Computed values

When nickel(II) metaphosphate (C2/m, no. 12) is calculated with hybrid DFT (HSE06), the volume is 12.9 Å^3/atom.
When ZrWCoSi2 (F222) is calculated with SevenNet-0 (machine-learned potential), the volume is 15.1 Å^3/atom.
We ran PET-OMat-S (machine-learned potential) on CuSbSn (P4/nmm, no. 129) and found that its volume is 23.4 Å^3/atom.
When Ga2Al2GeAs2Se (C2, no. 5) is calculated with hybrid DFT (HSE06), the volume is 23.5 Å^3/atom.
When GaSiP (R3m) is calculated with DFT (PBEsol), the volume is 20.1 Å^3/atom.
When WVO2 (R-3m, no. 166) is calculated with SevenNet-l3i5 (machine-learned potential), the volume is 10.5 Å^3/atom.
When GaCe3O (Pm-3m, no. 221) is calculated with hybrid DFT (HSE06) (remark: doubtful), the volume is 24.0 Å^3/atom.
When NiAs-type ScTe (P63/mmc) (+3% uniaxial strain along [11-20]) is calculated with TM, the volume is 25.2 Å^3/atom.
We ran rVV10 on MnTiTe4 (P-3m1, no. 164) (under an applied pressure of 1.5 GPa) and found that its volume is 26.2 Å^3/atom.
When Sn2HfS6 (P-3m1, no. 164) is calculated with rVV10, the volume is 23.3 Å^3/atom.
We ran DFT (LDA) on Sc3AsSe3Te3 (R3m, no. 160) and found that its volume is 25.0 Å^3/atom.
When B2 TiRh (Pm-3m) is calculated with optPBE-vdW, the volume is 15.1 Å^3/atom. In the lab, TiRh (P4/mmm) shows a volume of 14.95 Å³/atom (diffraction).